crystal; symmetry; system; method; remark; result; measured
ZrSnSSe3; Cm; Hf substituting for Zr (site 2 of 2), 1 in 6; PET-OMat-S+D3(BJ) (machine-learned potential); -; substitution energy -0.05 eV; -
wurtzite AlSb; -; (11-20) surface plane, 8.7 Å film; r2SCAN meta-GGA; -; ionization potential 5.29 eV; AlSb (F-43m): ionisation energy = 5.2 eV
Al2GaInN4; No. 111; neutral missing In atom, 32-atom cell; HSE06 hybrid DFT; -; "net spin moment of the cell 3 μB; largest spin moment on one atom 0.518 μB"; -
galena (PbS); -; neutral missing S atom, 32-atom cell, Pb-rich; DFT-LDA; doubtful: it includes the strain energy of another functional's geometry; formation energy 1.27 eV; -
Pt2Pd2GeSi3; No. 6; -; PET-MAD-S 1.6 (machine-learned potential); -; formation energy -0.57 eV per atom; -
AlSc2; No. 194; -; PET-OMat-S (machine-learned potential); -; volume 21.3 Å³ per atom; -
Fe2MnO4; No. 141; -; GGA-PBE; -; "lattice constant a 5.980 Å; lattice constant c 8.430 Å"; -
ZnTlGaO4; R3m; -; DFT-LDA; -; "theoretical widest gap near the Fermi level 0.420 eV; theoretical gap between filled and empty levels 0.420 eV"; -
CSi2; No. 12; (010) surface plane, 4.8 Å film; GGA-PBE; -; "mean distance to the nearest neighbour 1.741 Å; distance between the film's outermost nuclei 3.418 Å; shortest distance between two atoms 1.370 Å"; -
V2MgO6; No. 12; (010) surface plane, 6.9 Å film; GGA-PBE; -; ionization potential 7.53 eV; -
WNbSi4; No. 65; neutral Nb on the W site, 36-atom cell, from the pure elements; optB88-vdW; doubtful: it includes the strain energy of another functional's geometry; formation energy -0.20 eV; -
Au; Fm-3m; (111) surface, 4.7 Å film; GGA-PBE; -; density of states within about 0.2 eV of the Fermi level 0.300 states/eV per atom; -
HgZnCd4Mg2Te8; No. 44; -; GGA-PBE; -; "hole mass (harmonic mean over directions) 0.157 m_e; energy of mixing from MgCd2ZnTe4 and MgCd2HgTe4 in the Amm2 structure 0.325 meV/atom"; -
InGaSe2; P-3m1; sheet, 3 layers; HSE06@PBE; -; theoretical band gap 1.46 eV; -
Mg2AgAu; P4/mmm; -; DFT-LDA; -; bulk modulus 93 GPa; -
Cd2Sn2GeO8; P-1; V substituting for Sn, 1 in 4; SCAN; doubtful: it includes the strain energy of another functional's geometry; substitution energy -2.76 eV; -
ZrN; No. 194; (10-10) surface plane, 8.2 Å film; GGA-PBEsol; -; density of states within about 0.2 eV of the Fermi level 0.382 states/eV per atom; -
rutile TiO2; No. 136; -; GGA-PBE; -; volume 10.7 Å³ per atom; volume = 10.39 Å³/atom (300 K, diffraction)
Cu3Zn; R-3m; (11-20) surface, 7.6 Å film; WC; doubtful: it includes the strain energy of another functional's geometry; surface energy 1.63 J/m²; -
Ru2FeSn; Fm-3m; (110) surface, 8.7 Å film; GGA-PBEsol; -; surface energy 2.06 J/m²; -
AlB2-type TaB2; P6/mmm; -; r2SCAN meta-GGA; -; density of states within about 0.4 eV of the Fermi level 0.312 states/eV per atom; -
P-AuBr; -; two-dimensional structure, 2 layers; PBE+D3(BJ); -; ionization potential 5.30 eV; -
Fe4Mn3; No. 166; (0001) surface plane, 11.2 Å film; r2SCAN meta-GGA; -; theoretical band gap 0.00 eV; -
TaVO5; P21/m; -; PBEsol+U; -; volume 12.8 Å³ per atom; TaVO5 (Pnma): volume = 16.19 Å³/atom (diffraction)
Ga2SeS; P-6m2; neutral S-on-Se antisite, 32-atom cell; DFT-LDA; -; "theoretical widest gap near the Fermi level 0.849 eV; theoretical gap between filled and empty levels 0.849 eV"; -
Ba2K5Sb3; No. 139; (100) surface plane, 11.6 Å film; HSEsol; -; theoretical smallest direct gap 0.794 eV; -
Sn2SeS3; No. 166; Cl substitutional on S, 1 in 12; GGA-PBE; -; "lattice constant a 7.644 Å; lattice constant c 18.26 Å; mean distance from the doped site to its 3 nearest neighbours 2.828 Å; change in volume per atom 0.984 %"; -
AuCu5; -; (001) film, about 13 Å thick ({111} on the underlying cubic axes), with Zn for the outermost Cu; WC; -; theoretical band gap 0.00 eV; -
GaInLi3; -; (11-20)-oriented slab, about 9 Å thick, with Cd for the outermost In; GGA-PBE; -; work function 3.68 eV; -
Fe2S3; No. 167; -; r2SCAN+rVV10; doubtful; density of states within about 0.2 eV of the Fermi level 0.227 states/eV per atom; -
Sb8SeS11; No. 6; -; PBE+D3(BJ); -; "density 4.933 g/cm³; mean distance to the nearest neighbour 2.551 Å; lattice constant a 10.94 Å; lattice constant b 3.851 Å; lattice constant c 11.23 Å; β of the conventional cell 90.20 °"; -
GeSi5C6; No. 156; P substitutional on C (site 6 of 6), 1 in 24; DFT-LDA; doubtful: it includes the strain energy of another functional's geometry; substitution energy 2.34 eV; -